## rhombohedral W2O3 (R-3c, #167)
vdW-DF2 results
remark: doubtful: it includes the strain energy of another functional's geometry
formation enthalpy: -1.83 eV/atom

## perovskite CdSnO3
SevenNet-l3i5 (machine-learned potential) results
formation enthalpy: -1.40 eV/atom

## SrSbO2Cl (Cmcm)
DFT-PBEsol results
formation enthalpy: -2.16 eV/atom

## monoclinic Be3MgCd2Se6 (C2, #5)
TM results
formation enthalpy: -0.70 eV/atom

## trigonal Pb2NH (P-3m1, #164)
DFT-PBEsol results
formation enthalpy: 0.52 eV/atom

## B11 AgTi
LAK results
remark: doubtful: it includes the strain energy of another functional's geometry
formation enthalpy: 0.04 eV/atom
lab value: formation enthalpy -3.199 kJ/mol, or -0.01658 eV/atom (powder, direct synthesis calorimetry)

## monoclinic Bi2InO4F (C2/m, #12)
RPA@r²SCAN results
formation enthalpy: -1.66 eV/atom

## SrAuSi (P-6m2)
optPBE-vdW results
formation enthalpy: -0.66 eV/atom

## monoclinic CsKAgSb (P2_1/m, #11)
WC results
remark: doubtful: it includes the strain energy of another functional's geometry
formation enthalpy: -0.38 eV/atom

## ScRhCuZn (F-43m)
DFT (LDA) results
formation enthalpy: -0.49 eV/atom

## Al4SeS3H4 (P1)
rVV10 results
formation enthalpy: -0.62 eV/atom

## rhombohedral ordered Cd0.2Hg0.8Te (R3m, #160)
DFT-PBEsol results
formation enthalpy: -0.19 eV/atom

## rhombohedral BeCd3S2Se2 (R3m, #160)
PET-OMAD-S (machine-learned potential) results
formation enthalpy: -0.61 eV/atom

## hexagonal NbRuAl (P-6m2, #187)
rMS-RPBEl results
formation enthalpy: -0.30 eV/atom

## rhombohedral MgCdZn5Se7 (R3m, #160)
r²SCAN+D3(BJ) results
formation enthalpy: -0.89 eV/atom

## Sn2Si (P3m1)
WC results
formation enthalpy: 0.13 eV/atom

## rhombohedral Y2Au3Si (R-3m, #166)
r²SCAN+SOC results
formation enthalpy: -0.65 eV/atom

## monoclinic PbCdBr2I2 (C2/m, #12)
DFT (LDA) results
formation enthalpy: -1.05 eV/atom

## Cr3FeAl4 (P4/mmm)
PET-OMat-S (machine-learned potential) results
remark: not the ground state
formation enthalpy: -0.09 eV/atom

## tetragonal AgGa4AlSe8 (P-42m, #111)
r²SCAN+SOC results
formation enthalpy: -0.70 eV/atom

## tetragonal EuCuCoP2 (I-4m2, #119)
MACE-MPA-0 (machine-learned potential) results
formation enthalpy: -0.73 eV/atom

## rhombohedral ordered YIn0.5Al0.5S3 (R3, #146)
optB88-vdW results
formation enthalpy: -1.66 eV/atom

## orthorhombic ordered TaAl1.5In0.5 (Fmmm, #69)
OFR2 results
formation enthalpy: 0.08 eV/atom

## tetragonal InGeGaTe3 (I4mm, #107)
DFT-PBEsol results
formation enthalpy: -0.18 eV/atom